AgInTe2 (silver indium ditelluride) [I-42d, no. 122], uniaxial [110] strain of +2.25% by HSE → lattice constant a 6.608 Å, lattice constant c 12.63 Å, density 5.756 g/cm³, mean distance to the nearest neighbour 2.813 Å, shortest distance from Ag to its first shell of neighbours 2.817 Å, longest distance from Ag to its first shell of neighbours 2.830 Å [observed: unstrained AgInTe2 (I-42d): a = 6.419, c = 12.58 Å; unstrained AgInTe2 (chalcopyrite, I-42d): density = 6.12 g/cm³ (X-ray)]
GaAl6P2As5 [R3m, no. 160] by r²SCAN → lattice constant a 3.972 Å, lattice constant c 68.13 Å, density 3.575 g/cm³, mean distance to the nearest neighbour 2.418 Å
Nb5Co [P4/mmm, no. 123] by r²SCAN → lattice constant a 3.240 Å, lattice constant c 9.538 Å, density 8.680 g/cm³, mean distance to the nearest neighbour 2.770 Å, mean distance from Co to its 8 nearest neighbours 2.710 Å
CdZnO2 [I-42d, no. 122] by r²SCAN → lattice constant a 4.870 Å, lattice constant c 9.327 Å, density 6.300 g/cm³, mean distance to the nearest neighbour 2.029 Å
Cu2HgPbS4 [I-42m] by r²SCAN → lattice constant a 5.628 Å, lattice constant c 11.21 Å, density 6.200 g/cm³, mean distance to the nearest neighbour 2.371 Å, shortest distance from S to its first shell of neighbours 2.299 Å, longest distance from S to its first shell of neighbours 2.604 Å
TiSnO4 [I-4m2, no. 119], +4.5% (001) biaxial strain by r²SCAN → lattice constant a 4.035 Å, lattice constant c 9.711 Å, density 4.844 g/cm³, mean distance to the nearest neighbour 2.002 Å, shortest distance from Sn to its first shell of neighbours 2.064 Å, longest distance from Sn to its first shell of neighbours 2.073 Å
ZnHg4Se2Te3 [I-4m2] by r²SCAN → lattice constant a 4.471 Å, lattice constant c 31.67 Å, density 7.389 g/cm³, mean distance to the nearest neighbour 2.702 Å
Zn5S2Te3 [R3m, no. 160] by r²SCAN → lattice constant a 4.129 Å, lattice constant c 50.52 Å, density 5.167 g/cm³, mean distance to the nearest neighbour 2.458 Å
BaSb2O6 (barium metaantimonate) [P-31m, no. 162] by r²SCAN → lattice constant a 5.322 Å, lattice constant c 5.802 Å, density 5.563 g/cm³, mean distance to the nearest neighbour 2.078 Å, mean distance from Sb to its 6 nearest neighbours 1.998 Å [observed: a = 5.304, c = 5.76 Å (lower of two quoted experimental values)]
Cs2CoS2F [P-3m1, no. 164], uniaxial [0001] strain of +1.5% by r²SCAN → lattice constant a 3.663 Å, lattice constant c 11.52 Å, density 5.062 g/cm³, mean distance to the nearest neighbour 2.645 Å, shortest distance from F to its first shell of neighbours 2.914 Å, longest distance from F to its first shell of neighbours 2.914 Å
SrAlGaB2O7 [R3], +1.5% biaxial strain in the (0001) plane by HSE → lattice constant a 4.993 Å, lattice constant c 24.28 Å, density 3.022 g/cm³, mean distance to the nearest neighbour 1.553 Å, shortest distance from B to its first shell of neighbours 1.373 Å, longest distance from B to its first shell of neighbours 1.375 Å
Sr2AlO3H [I4mm, no. 107] by r²SCAN → lattice constant a 3.754 Å, lattice constant c 12.84 Å, density 4.611 g/cm³, mean distance to the nearest neighbour 2.128 Å, shortest distance from Sr to its first shell of neighbours 2.488 Å, longest distance from Sr to its first shell of neighbours 2.686 Å
face-centered cubic platinum, uniaxial [111] strain of +1% by r²SCAN → lattice constant a 3.943 Å, density 21.14 g/cm³, mean distance to the nearest neighbour 2.775 Å, shortest distance from Pt to its first shell of neighbours 2.775 Å, longest distance from Pt to its first shell of neighbours 2.801 Å, mean transverse strain -0.383 % [observed: unstrained Pt (cubic, Fm-3m): a = 3.923 Å (300 K), density = 21450 kg/m³ (293 K)]
hexagonal molybdenum monophosphide by r²SCAN → lattice constant a 3.237 Å, lattice constant c 3.182 Å, density 7.301 g/cm³, mean distance to the nearest neighbour 2.454 Å, mean distance from P to its 6 nearest neighbours 2.454 Å [observed: a = 3.23, c = 3.207 Å (WC type, hexagonal), density = 7.34 g/cm³ (hexagonal, 298 K)]
anatase titanium(IV) oxide [I41/amd, no. 141], +1.6% (001) biaxial strain by GGA-PBEsol → lattice constant a 3.834 Å, lattice constant c 9.347 Å, density 3.861 g/cm³, mean distance to the nearest neighbour 1.952 Å, shortest distance from O to its first shell of neighbours 1.952 Å, longest distance from O to its first shell of neighbours 1.968 Å [observed: unstrained TiO2 (anatase, I41/amd): a = 3.776, c = 9.486 Å, density = 3.9 g/cm³ (theoretical density)]
KNa2ZnH5 [Immm, no. 71] by r²SCAN → lattice constant a 3.650 Å, lattice constant b 5.780 Å, lattice constant c 10.98 Å, density 2.229 g/cm³, mean distance to the nearest neighbour 2.072 Å, shortest distance from K to its first shell of neighbours 2.782 Å